Computed values

compound	symmetry	measured	method	remark	formation energy [eV/atom]
La2SbSe	R-3m, No. 166	-	PET-OMAD-S (machine-learned potential)	-	-1.53
Ag2TeI6	R-3, No. 148	-	PET-OMat-S+D3(BJ) (machine-learned potential)	-	-0.45
Mg3Be2CdTe6	Cm, No. 8	-	DFT (r2SCAN)	-	-0.73
Ni2CuAl	Fm-3m, No. 225	Ni2CuAl (alloy, Pm-3m): formation enthalpy -155.6 kJ/mol (high-temperature direct reaction calorimetry)	RPA@r2SCAN	-	-0.34
In5Cu	P-3m1, No. 164	-	DFT (r2SCAN)	-	0.06
titanium monoboride	I4_1/amd, No. 141	TiB (Pnma): formation enthalpy -160.25 kJ/mol (298 K)	DFT (PBEsol)	-	-0.87
Mo3Rh	Fm-3m, No. 225	-	BEEF-vdW	-	0.20
Ga3Al2Bi5	C2	-	DFT (PBEsol)	-	0.08
LaLiOSe	P4/nmm	-	DFT (PBEsol)	-	-2.47
Ba2CuO2F2	I4/mmm, No. 139	-	hybrid DFT (HSE06)	-	-2.63
CuMgPtSb	F-43m, No. 216	-	hybrid DFT (HSE06)	-	-0.41
Hf2NbSe2Te4	P3m1	-	DFT-LDA	doubtful: it includes the strain energy of another functional's geometry	-0.83
ScHf2Ir3	P4/mmm, No. 123	-	TM	-	-0.91
Cs2BaZn2Se4	C2/m	-	mBEEF	-	-1.32
Ta2MoPt	Fm-3m, No. 225	-	LAK	-	-0.33
Sr5EuMg2Ag4	I4/mmm, No. 139	-	hybrid DFT (HSE06)	-	-0.16